[PBE] strontium gold arsenide SrAuAs (Cmcm), substitutional Sn on the As site (SnAs), +3% biaxial strain in the (101̄0) plane (indexed on the ordered cell), 1 in 8: lattice constant a = 4.660 Å, lattice constant b = 7.730 Å, lattice constant c = 8.864 Å, mean distance from the doped site to its 3 nearest neighbours = 2.703 Å, change in volume per atom = 0.312 %
[PBE] Ru₄GeSi₃ (R3): lattice constant a = 6.729 Å, lattice constant c = 8.345 Å
[r2SCAN] ZrN (P63/mmc), Ti substituting for Zr, 1 in 18: lattice constant a = 3.174 Å, lattice constant c = 5.477 Å, mean distance from the doped site to its 6 nearest neighbours = 2.246 Å, change in volume per atom = -1.045 %
[LDA] silver pertechnetate (I4₁/a): lattice constant a = 5.137 Å, lattice constant c = 11.06 Å [observed: a = 5.319, c = 11.875 Å (scheelite, X-ray diffraction)]
[PBE] SiGe (Cm), substitutional Sb on the Ge site (SbGe) (next to 3 Ge and 1 Si), 1 out of 18: lattice constant a = 13.21 Å, lattice constant b = 3.981 Å, lattice constant c = 5.642 Å, mean distance from the doped site to its 4 nearest neighbours = 2.641 Å, change in volume per atom = 1.128 %
[PBEsol] scandium gallium aluminum oxide ScGaAl₂O₆ (R3): lattice constant a = 4.958 Å, lattice constant c = 13.51 Å
[PBE+D3(BJ)] tantalum tin selenide TaSn₃Se₈ (P2/m): lattice constant a = 5.989 Å, lattice constant b = 3.721 Å, lattice constant c = 13.49 Å
[r2SCAN] gallium aluminum antimonide Ga₄AlSb₅ (Imm2): lattice constant a = 4.352 Å, lattice constant b = 21.73 Å, lattice constant c = 6.139 Å
[PBE] potassium manganese phosphide KMnP (P4/nmm), with -1.5% equibiaxial strain applied parallel to (001) (remark: not the ground state): lattice constant a = 3.737 Å, lattice constant c = 10.78 Å [observed: unstrained KMnP (P4/nmm): a = 4.235, c = 7.617 Å (diffraction)]
[PBE] indium aluminum arsenide In₄AlAs₅ (Cm): lattice constant a = 14.25 Å, lattice constant b = 4.302 Å, lattice constant c = 10.53 Å, density = 5.087 g/cm³, mean distance to the nearest neighbour = 2.596 Å, β of the conventional cell = 119.5 °
[r2SCAN] gallium antimonide-I, substitutional Cd on the Ga site (CdGa), Cd doping level: 6.25%: lattice constant a = 6.149 Å, mean distance from the doped site to its 4 nearest neighbours = 2.759 Å, change in volume per atom = 0.760 %
[PBEsol] scandium tantalate (I4̄m2): lattice constant a = 3.920 Å, lattice constant c = 10.20 Å, density = 6.146 g/cm³, mean distance to the nearest neighbour = 1.988 Å, mean distance from Sc to its 6 nearest neighbours = 2.104 Å
[PBEsol] GaAlPSb (R3m): lattice constant a = 4.103 Å, lattice constant c = 20.21 Å
[PBE+D3(BJ)] Hf₂Se₃S₃ (Pm): lattice constant a = 5.200 Å, lattice constant b = 3.644 Å, lattice constant c = 9.106 Å, density = 6.694 g/cm³, mean distance to the nearest neighbour = 2.449 Å, β of the conventional cell = 97.25 °
[PBEsol] yttrium silver oxide YAgO₂ (P6₃/mmc), substitutional Cl on the O site (ClO), 1 out of 16: lattice constant a = 3.517 Å, lattice constant c = 12.26 Å, mean distance from the doped site to its 4 nearest neighbours = 2.711 Å, change in volume per atom = 1.820 %
[PBE+D3(BJ)] Hf₄S₃Se₅ (Cm): lattice constant a = 13.59 Å, lattice constant b = 3.673 Å, lattice constant c = 12.70 Å, density = 7.143 g/cm³, mean distance to the nearest neighbour = 2.580 Å, β of the conventional cell = 117.9 °
[PBE] Cu₄SbAs (P4mm), substitutional P on the As site (PAs), 1 out of 4: lattice constant a = 3.930 Å, lattice constant c = 6.017 Å, mean distance from the doped site to its 9 nearest neighbours = 2.598 Å, change in volume per atom = -0.882 %
[PBE+D3(BJ)] tungsten molybdenum sulfide WMo₃S₈ (Pmm2): lattice constant a = 3.149 Å, lattice constant b = 12.10 Å, lattice constant c = 5.456 Å
[r2SCAN] PtPdTe₂Se₂ (Pm), substitutional I on the Te site (ITe) (next to 2 Pd and 1 Pt), 1 out of 8: lattice constant a = 5.179 Å, lattice constant b = 3.901 Å, lattice constant c = 6.932 Å, change in volume per atom = 1.534 %
[PBE] Cu₂SnBi intermetallic (P6̄m2), substitutional Cd on the Sn site (CdSn), 1 out of 8: lattice constant a = 4.311 Å, lattice constant c = 5.154 Å, mean distance from the doped site to its 6 nearest neighbours = 2.821 Å, change in volume per atom = -0.392 %
[PBEsol] Mg₂TiGeO₆ (R3), substitutional Ga on the Ti site (GaTi), 1 out of 4: lattice constant a = 5.017 Å, lattice constant c = 13.76 Å, mean distance from the doped site to its 6 nearest neighbours = 2.001 Å, change in volume per atom = 0.024 %
[PBEsol] L11 NiCu: lattice constant a = 2.473 Å, lattice constant c = 12.20 Å, density = 9.425 g/cm³, mean distance to the nearest neighbour = 2.473 Å, shortest distance between two atoms = 2.473 Å
[r2SCAN] 3R-calcium disilicide (R3̄m), substitutional Ga on the Si site (GaSi), 1 out of 32: lattice constant a = 3.849 Å, lattice constant c = 15.82 Å, mean distance from the doped site to its 3 nearest neighbours = 2.483 Å, change in volume per atom = 0.564 %
[PBE] iridium platinum nickel silicide Ir₂PtNiSi₄ (Pm): lattice constant a = 5.377 Å, lattice constant b = 3.513 Å, lattice constant c = 6.016 Å